Calculated properties

Q: What does PBEsol+SOC give for BaSrCeFeO6 (space group F-43m)?
A: The net magnetic moment is 0.20 μB per atom.

Task: estimate the PBEsol+DMFT result for YFe2GeP (space group I4mm) (+2.4% strain along the [110] axis, no transverse cell relaxation).
Answer: calculated band gap 0.00 eV

Q: What does GFN1-xTB (tight binding) give for MoCo2NiSi5 (space group Cm)?
A: The volume is 14.9 Å³ per atom.

Q: What does HISS give for Hf4Zn2Cd5 (space group P2/m) (constrained to the Hf4Zn2In5 lattice)?
A: The calculated band gap is 0.00 eV.

Task: estimate the HSE06 result for Ag4InSn2Sb (space group Pmm2).
Answer: calculated band gap 0.00 eV

Task: estimate the r2SCAN result for AgGaSTe (space group Ima2) (at 4.5 gigapascals).
Answer: calculated smallest direct gap 0.850 eV

Task: estimate the PET-OMAD-S+D3(BJ) (machine-learned potential) result for C13H10N4Te5 (space group C2) ((010)-plane biaxial strain: -1.5%) (remark: doubtful: it relaxed to a cell whose proportions differ from the given one's by over 8%).
Answer: volume 13.3 Å³ per atom

Q: What does HSE06 give for NaLiGeTeO6 (space group R3) (-2% biaxial strain in the (0001) plane) (remark: doubtful)?
A: The hole mass (harmonic mean over directions) is 5.047 m_e.

Q: What does HSE06 give for ordered Ta1.5Nb0.5SnSe6 (space group P1)?
A: The calculated smallest direct gap is 1.214 eV.

Q: What does LAK give for RhCu5 (space group P4/mmm) (remark: doubtful: it includes the strain energy of another functional's geometry)?
A: The energy relative to the C2/m structure is 27.98 meV/atom.

Q: What does r2SCAN give for ordered Sn0.75Ge0.25O2 (space group Pmmm) ((010)-plane biaxial strain: +0.5%)?
A: The volume is 11.6 Å³ per atom.

Task: estimate the rVV10 result for coronene (C24H12) (at 1 gigapascals).
Answer: calculated band gap 2.15 eV
As measured, C24H12 (P21/c) has an optical gap of 2.8 eV (film, 100 nm, electron energy-loss spectroscopy).